Calculations on Al2 As1 In1 P2 (P3m1, #156) (+2.25% shear strain between [1-100] and [11-20]) with PBE yield a lowest optical phonon at the zone centre (negative if imaginary) of 54.93 cm⁻¹.
Calculations on Al1 As3 Ga1 In1 (Cm, #8) with PET-MAD-S 1.6 (machine-learned potential) yield a formation energy of -0.47 eV/atom.
Calculations on Fe1 H1 Se2 (Cmcm, #63) with WC yield a density of states within about 0.2 eV of the Fermi level of 0.774 states/eV per atom, a spin polarisation near the Fermi level of -52.92 % and a largest spin moment on one atom of 0.896 μB.
With PBE, we obtain for Sn (Pm-3m, #221) a bulk modulus of 44 GPa. Experimentally, Sn (I41/amd) has a bulk modulus of 58.2 GPa (cast).
With r²SCAN, we obtain for Al6 N5 P1 (P3m1, #156) (+2% biaxial strain in the (0001) plane) a density of states within about 0.4 eV of the Fermi level of 0.025 states/eV per atom and a mean in-plane stress, positive in tension of 6.635 GPa.
Calculations on Ge1 Si2 (P-3m1, #164) (+2% biaxial strain in the (0001) plane, other dimensions held) with LDA (remark: without LO-TO splitting) yield a highest zone-center phonon of 489 cm-1.
With rev-vdW-DF2, we obtain for Ge4 S1 Se3 (Pm, #6) (+1% biaxial strain in the (001) plane) a lattice constant a of 4.416 Å, a lattice constant b of 3.880 Å, a lattice constant c of 10.88 Å, a density of 4.981 g/cm³, a mean distance to the nearest neighbour of 2.540 Å and a shortest distance from S to its first shell of neighbours of 2.430 Å.
With PBE, we obtain for Mo4Cr4CN7 (P3m1) (-1% biaxial strain in the (0001) plane) (remark: doubtful) a theoretical band gap of 0.00 eV.
With WC, we obtain for Al3 N4 Sc1 (P-43m, #215) a theoretical band gap of 3.17 eV.
Calculations on Ta1 W1 (Cmmm, #65) with PBE yield a formation energy of -0.06 eV/atom.
Calculations on an ultrathin sheet of S2 W1 (-1.5% biaxial strain in its plane) with LDA yield an ionization potential of 5.88 eV.
Calculations on Sn3Ge2SiN8 (Pm) (+1.5% uniaxial strain along [100]) with PBE yield an energy relative to the unstrained cell of 1.210 meV/atom and a uniaxial stress, positive in tension of 1.949 GPa.
Calculations on Cd2 Se1 Te1 (P3m1, #156) with PET-MAD-S 1.6 (machine-learned potential) yield a volume of 32.0 Å³/atom.
With MACE-MPA-0 (machine-learned potential), we obtain for In1 O6 P1 Sr2 (P4/mmm, #123) a bulk modulus of 120 GPa.
With PET-OMat-S (machine-learned potential), we obtain for Ge3 Ir4 Ni2 (Amm2, #38) (remark: without LO-TO splitting) a highest zone-center phonon of 267 cm-1.
Calculations on an ultrathin sheet of Bi4 Ge1 S8 Sn1 with HSE06 yield a theoretical band gap of 1.07 eV.
With GFN1-xTB (tight binding), we obtain for As1 In2 P1 (P-4m2, #115) (+2% uniaxial strain along [001]) (remark: without LO-TO splitting) a highest zone-center phonon of 324 cm-1.
Calculations on chalcopyrite CuInSe2 (I-42d, #122) (+0.75% shear strain between [100] and [001]) with PBEsol (remark: doubtful) yield a shear stress of 0.236 GPa.
With PBE, we obtain for 51R-SiC a volume of 10.5 Å³/atom. When it is measured, the volume is 10.34 Å³/atom (51-layer polytype, diffraction).
Calculations on InAlP2 (P3m1) (+2% biaxial strain in the (11-20) plane, other dimensions held) with PBEsol yield a lowest optical phonon at the zone centre (negative if imaginary) of 76.94 cm⁻¹.
With PBE0@PBE, we obtain for Mg2 N4 Si1 Sn1 (C2, #5) a theoretical smallest direct gap of 4.034 eV.
Calculations on an ultrathin sheet of Cl1 In1 O1 (+2.4% biaxial strain in its plane) with HSE06 yield an electron affinity of 5.04 eV.
Calculations on Al8 S2 Se3 Te3 (P3m1, #156) with HSE06@PBE yield a theoretical smallest direct gap of 1.922 eV.
With LDA, we obtain for kagome LuMn6Sn6 (P6/mmm) (+2% biaxial strain in the (0001) plane) a magnetic moment of 0.91 μB/atom.
Calculations on Au2Bi (Fd-3m) (at 0.5 GPa) with TPSS yield a volume of 21.3 Å³/atom. Experimentally, Au2Bi (Fd-3m) at ambient pressure has a volume of 20.87 Å³/atom (diffraction).
With PBE, we obtain for Cr1 N3 Nb2 (P-6m2, #187) (at 4 GPa) a density of states within about 0.2 eV of the Fermi level of 0.447 states/eV per atom.
Calculations on a sheet of Hf3Se5S (+0.8% biaxial strain in its plane) with HSE06@PBE yield a theoretical band gap of 1.66 eV.
Calculations on Nb1 O8 Sc2 Ta1 (P2, #3) (+1.2% uniaxial strain along [100]) with LDA yield a volume of 11.2 Å³/atom.
With LDA, we obtain for monoclinic LaTaO4 (+0.5% uniaxial strain along [010]) a theoretical smallest direct gap of 3.510 eV.
Calculations on La2Sn2O7 (Fd-3m) (-4.5% biaxial strain in the (001) plane) with PET-MAD-S 1.6+D3(BJ) (machine-learned potential) yield a volume of 13.2 Å³/atom.
Calculations on an ultrathin sheet of Cd1 Mo1 O6 Se1 (-1.5% biaxial strain in its plane) with HSE06@PBE yield a theoretical smallest direct gap of 5.062 eV.
Calculations on B5 C1 Gd1 (P4mm, #99) with MACE-MPA-0 (machine-learned potential) yield a volume of 9.5 Å³/atom.